First-principles data

Sr₂CaGa₃Si₃H₃ in No. 146 by HSE03 => calculated band gap 0.6 eV
ScGa₂AlO₆ in No. 8 by DFT-HSE06 => calculated band gap 4.4 eV
AgTlTe in No. 62, +1.6% biaxial strain parallel to (001), zero out-of-plane strain by HSE06@PBE => calculated band gap 1.2 eV
In₂Ga₃Al₃N₈ in No. 6, (100) plane strained biaxially by -0.5% by PBE0@PBE => calculated band gap 3.3 eV
TaNbBi2 in Imm2 by LDA (VWN) => calculated band gap 0.0 eV
ScF₃ in No. 221 by DFT-HSE06 => calculated band gap 8.7 eV
Na₂Ge₂Se₅ in No. 63, -2.4% [010] uniaxial strain, lateral dimensions fixed by DFT-HSE06 => calculated band gap 2.5 eV
cubic LaAlO₃, (110) plane strained biaxially by -3% by DFT-PBEsol => calculated band gap 3.1 eV; vs experimental value: unstrained LaAlO3 (R-3c): band gap = 5.6 eV (single crystal, optical measurement)